Calculations on AlB$_{3}$N$_{4}$ (P-43m) (applied [110]–[001] shear of +2.25%) with hybrid DFT (HSE06) yield a theoretical smallest direct gap of 4.826 eV.

With GW (G0W0@LDA), we obtain for ordered Sc$_{0.5}$In$_{0.5}$N (P4/mmm) (3 GPa) a theoretical smallest direct gap of 1.843 eV.

With WC, we obtain for antifluorite dirubidium selenide (Fm-3m) (+1.5% biaxial strain in (001), no Poisson relaxation) a theoretical smallest direct gap of 2.045 eV.

Experimentally, unstrained AlP (zincblende, F-43m) has a smallest direct gap of 3.63 eV (4 K, optical). Calculations on zinc-blende aluminum monophosphide (+1.2% (001) biaxial strain) with HSE06@PBE yield a theoretical smallest direct gap of 3.978 eV.

With GW (G0W0@PBE), we obtain for Bi$_{2}$O$_{2}$Se (bismuth oxyselenide) (I4/mmm) (+1.5% (001) biaxial strain) a theoretical smallest direct gap of 1.824 eV.

When unstrained SiO2 (P42/mnm) is measured, the optical gap is 8.75 eV (single crystal, 290 K, optical absorption threshold). With HSE06@PBE, we obtain for β-cristobalite silicon(IV) oxide (I-42d) (-3% (001) biaxial strain) a theoretical smallest direct gap of 7.895 eV.

In the lab, unstrained CaO (Fm-3m) shows a smallest direct gap of 7.08 eV (assigned to Γ though others put the least direct gap at X, at an unstated temperature). With GLLB-SC, we obtain for rock-salt CaO (Fm-3m) (+1.6% uniaxial strain along [111]) a theoretical smallest direct gap of 7.569 eV.

Calculations on YNiSb (F-43m) (+3.6% biaxial strain in the (001) plane, other dimensions held) with DFT (PBE) (remark: doubtful: the gap is so narrow that the bands may be crossed or inverted) yield a theoretical smallest direct gap of 0.909 eV.

Calculations on ordered Ga$_{0.5}$Al$_{0.5}$Sb (P-4m2) with DFT-LDA yield a theoretical smallest direct gap of 0.521 eV.

With DFT (PBEsol), we obtain for AgScO$_{2}$ (P6$_{3}$/mmc) a theoretical smallest direct gap of 2.705 eV.

Experimentally, InP (F-43m) has a band gap of 1.35 eV (cubic (-43m)). Calculations on zinc-blende InP (F-43m) with PBE0@PBE yield a theoretical smallest direct gap of 1.985 eV.

With HSE06@PBE, we obtain for In3AlAs4 (P-4m2) a theoretical smallest direct gap of 0.799 eV.